At the PBE0@PBE level, BaPbSr2Hf4O12 in I4/mmm (at 15 GPa) shows a calculated bandgap energy of 5.92 eV.
According to GGA-PBE, Co2Ni2GeSi3 in Pm, No. 6 has an a-axis length of 5.262 angstrom, a length of lattice vector b of 3.209 angstrom, a lattice parameter c of 5.884 angstrom, a crystallographic density Dx of 6.553 g/cm³, a mean nearest-neighbour (NN) spacing of 2.297 angstrom and a conventional unit cell angle β of 90.34 degrees.
At the revPBE+D3(BJ) level, wurtzite AlP in P6_3mc, No. 186 (biaxial ε∥ = +2%, (0001) plane) shows an elastic strain energy of 9.493 meV/atom and a mean in-plane stress σ∥ (positive = tensile) of 3.776 GPa.
According to HSE06@PBE, Se in P3_121, No. 152 (biaxial ε∥ = -2.4%, (0001) plane) has a calculated direct gap Eg,dir of 0.730 eV. Experimentally, unstrained Se (P3221) has a smallest direct gap of 1.95 eV (at an unstated temperature).
According to PET-OMAD-S (machine-learned potential), zinc-blende GaSb in F-43m (-1.5% uniaxial strain along [111]) has a lowest zone-centre optic mode frequency (negative when imaginary) of 216.0 cm-1.
According to LDA, zincblende InSb has an empirically predicted hardness HV of 3.340 GPa, an aggregate compressional wave velocity VP of 3.612 km/s, a vt (polycrystal) of 1.957 km/s and an elastic-constant Debye temperature TD of 200.7 K. In the lab, it shows a Knoop hardness of 223 kgf/mm² (zincblende, 300 K), a longitudinal speed of sound of 3.8 km/s, a transverse speed of sound of 1.91 km/s (293 K) and a Debye temperature of 202 K.
According to GGA-PBE, Ga3AsSb2 in I-4m2, No. 119 ([001] axis strained uniaxially by +2.4%) has an elastic strain energy of 2.907 meV/atom and a uniaxial stress σ (positive in tension) of 1.466 GPa.
At the GGA-PBE level, Dy4FeZn4Ge6 in Cmc2_1, No. 36 shows a heat of formation of -0.51 eV/atom.
At the GGA-PBEsol level, SnGe3 in R3m, No. 160 (biaxial ε∥ = -1%, (0001) plane) shows a cell volume per atom of 25.3 A^3/atom.
At the rigid-ion Morse (force field) level, GeSiO4 in Cmmm, No. 65 ([100] axis strained uniaxially by +1%) shows a cell volume per atom of 8.9 A^3/atom.
At the HSE06@PBE level, MgCdHg2Te4 in Pmm2, No. 25 ([001] axis strained uniaxially by -0.75%) shows a calculated direct gap Eg,dir of 0.993 eV.
According to r²SCAN, Ru2PtNi in P2/m, No. 10 has a DOS near EF (about ±0.2 eV) of 1.464 states/eV per atom and a Fermi-surface average of vF of 3.146 10⁵ m/s.
At the r²SCAN level, HfMoN in Pm, No. 6 shows an average distance from the Mo site to its 3 nearest neighbors of 2.127 angstrom.
According to rev-vdW-DF2, HfO2 in P42/nmc (+1.5% biaxial strain in the (001) plane) has an electron band mass of 0.76 m0.
According to PBE+U, Mg3NiSi2O8 in Pmc2_1, No. 26 has a max. atomic spin moment ms of 1.810 μB.
At the GGA-PBEsol level, Ba4Zr3HfO12 in P4/mmm, No. 123 shows an electron band mass of 0.49 m0.